## orthorhombic tridymite (SiO2) in C2221
MACE-MPA-0 (machine-learned potential) results
average volume per atom: 16 A^3/atom
lab value: volume 15.08 Å³/atom (diffraction)

## tetragonal SrMgO₂ (strontium magnesium oxide) in P4/mmm
AM05 results
average volume per atom: 14 A^3/atom